DFT results

GFN1-xTB (tight binding) predicts that BN (space group P6̄m2) (+1% biaxial strain in the (0001) plane) (remark: doubtful) has an average electron effective mass of 1.54 m_0.
rSCAN predicts that Sc₂YAlAs₄ (space group Pmmm) (at 5 GPa) has a density of electronic states g(E) within roughly 0.2 eV on either side of the Fermi level of 0.090 states/eV per atom.
When Mg2Sn (Fm-3m) at ambient pressure is measured, the volume is 25.73 Å³/atom (diffraction). LDA predicts that antifluorite Mg₂Sn (space group Fm3̄m) (at 1 GPa) has a V/N of 24.1 Å³ per atom.
In the lab, Al (Fm-3m) shows a shear modulus of 25 GPa (approximate) and a Young's modulus of 70 GPa (bulk). PBEsol gives hcp Al (space group P63/mmc) a density of electronic states g(E) within roughly 0.2 eV on either side of the Fermi level of 0.425 states/eV per atom, a mean Fermi velocity ⟨vF⟩ of 14.64 10⁵ m/s, a Hill-averaged shear modulus GH of 22.50 GPa, a Hill Young's modulus EH of 61.66 GPa, a single-crystal elastic constant C11 of 121.1 GPa and a single-crystal elastic constant C12 of 61.10 GPa.